Simulation summary

Compound & Symmetry & System & Method & Remark & V/N [Å^3/atom] & experiment \\
\hline
NaCaSb & F-43m & - & PET-OMat-S (machine-learned potential) & - & 33.7 & - \\
MgCd2ZnO4 & Cm & - & r2SCAN & - & 13.8 & - \\
ZrTi & P-3m1 & 2 + 2 superlattice & r2SCAN & - & 20.4 & - \\
Sc3SeP2 & Immm & - & HISS+SOC & - & 19.0 & - \\
rhombohedral Sb & R-3m & - & r2SCAN+D3(BJ) & - & 31.1 & volume = 29.99 Å³/atom (78 K, diffraction) \\
zinc-blende GaSb & - & pressurized to 1 GPa & PBEsol & - & 28.0 & - \\
Rb3AuC4N4 & R3c & - & r2SCAN+SOC & - & 22.2 & - \\
TiNbVW & F-43m & +1.5% biaxial strain in the (001) plane & HSE06 & - & 15.9 & - \\
SiTe2 & Ibam & - & LDA & - & 30.9 & - \\
SrCuO6I & P312 & uniaxial [1-100] strain of -0.75% & SevenNet-0+D3(BJ) (machine-learned potential) & - & 13.8 & - \\
GeB & Iba2 & - & PBEsol & - & 12.9 & - \\
beta-cristobalite SiO2 & I-42d & uniaxial [100] strain of +2% & Tersoff (force field) & - & 16.1 & unstrained SiO2 (P3221): volume = 12.57 Å³/atom (diffraction) \\
ScAlTa2O8 & P2/m & - & r2SCAN & - & 11.1 & - \\
InTi2AlSb4 & R3m & - & SevenNet-0 (machine-learned potential) & - & 29.1 & - \\
Fe2TaGe & Fm-3m & - & PBEsol & - & 12.5 & - \\
In4P2NSb & Pmm2 & - & HSE06 & - & 24.5 & - \\
Cd2Zn3S4Se & R3m & - & r2SCAN & - & 22.4 & - \\
PbGe2SeTe2 & P3m1 & - & rVV10 & - & 29.8 & - \\
Au2CrInO4 & C2/m & - & PBEsol & not the ground state & 13.1 & - \\
WAuNi2 & I-4m2 & - & vdW-DF3-opt2 & - & 13.4 & - \\
Ga4As3P & P-43m & - & PBEsol & - & 22.0 & - \\
CrRh & Pmma & pressurized to 6 GPa & MS-B86bl & - & 12.3 & - \\
Al4PAs3 & Amm2 & - & PET-OMAD-S (machine-learned potential) & - & 22.3 & - \\
AlBiSe & P2_1/m & uniaxial [010] strain of +1.2% & rVV10 & - & 30.8 & - \\
Ba2RuBO6 & Fm-3m & - & HSE06 & not the ground state & 11.2 & - \\
CdHfO3 & R-3 & - & r2SCAN & - & 13.1 & - \\
Ti3O4 & I4/mmm & - & MACE-MPA-0 (machine-learned potential) & - & 10.2 & - \\
Al2SSe2 & Cm & - & r2SCAN & - & 24.1 & - \\
SnGe & P6_3mc & - & PET-MAD-S 1.6 (machine-learned potential) & - & 29.1 & - \\
MgAg2Al2 & C2/m & - & r2SCAN+rVV10 & - & 17.2 & - \\
Sc2Se3 & R-3m & - & HSE06+D3 & - & 24.5 & - \\
KSrRhF6 & P312 & - & LDA & - & 15.5 & - \\